rock-salt YS (Fm-3m) | PBEsol | volume 20.3 Å³ per atom [lab value: volume = 20.65 Å³/atom (diffraction)]
GeSiTa (I4mm), biaxially strained by -0.75% in the (001) plane | PET-OMAD-S (machine-learned potential) | volume 15.0 Å³ per atom
AgAl12CuIr2 (P3m1), P = 10 GPa | r²SCAN | volume 14.6 Å³ per atom
HfMg4O8Si (F-43m) | PBEsol | volume 10.5 Å³ per atom
AgAuCuSn (P3m1) | PBEsol | volume 19.2 Å³ per atom
monoclinic zirconia (P21/c), biaxially strained by +2% in the (001) plane | PET-OMat-S (machine-learned potential) | volume 12.3 Å³ per atom [lab value: unstrained ZrO2 (P21/c): volume = 11.88 Å³/atom (diffraction)]
Ba2O6TiZr (Pmm2), P = 6 GPa | PET-OMAD-S+D3(BJ) (machine-learned potential) | volume 13.0 Å³ per atom
magnesium hafnate (P4mm) | SevenNet-0 (machine-learned potential) | volume 14.0 Å³ per atom